Calculated properties

Calculations on Cs2SeF2Br4 [I4/mmm, no. 139] with rMS-RPBEl yield a formation energy of -1.32 eV/atom.

With DFT (r2SCAN), we obtain for Ca2MgY [P4mm] a formation energy of 0.00 eV/atom.

Calculations on scheelite-type barium molybdate ((001) in-plane biaxial strain of -1.5%) with DFT (r2SCAN) (remark: without LO-TO splitting) yield a highest zone-center phonon frequency of 913 cm-1. When unstrained BaMoO4 (I41/a) is measured, the highest zone-centre phonon is 892 cm⁻¹ (spontaneous Raman).

With SevenNet-l3i5 (machine-learned potential), we obtain for orthorhombic lanthanum tantalate a formation energy of -3.24 eV/atom.

Calculations on the Yb-Lu-Co compound YbLu3Co8 [P-4m2, no. 115] with PBEsol+SOC (remark: 4f moments left out) yield a net magnetic moment of 0.65 μB/atom.

Calculations on Ga5AlP3Sb3 [P3m1] with DFT (r2SCAN) yield a volume of 24.4 Å³/atom.

Calculations on the Hf-Pd-Cu compound HfPd2Cu [P4/mmm, no. 123] with BEEF-vdW yield a density of states within about 0.2 eV of the Fermi level of 0.930 states/eV per atom and a mean Fermi velocity of 2.595 10⁵ m/s.

Calculations on ordered CdSnP1.5Sb0.5 [C2, no. 5] with hybrid DFT (HSE06) yield a calculated smallest direct gap of 0.763 eV.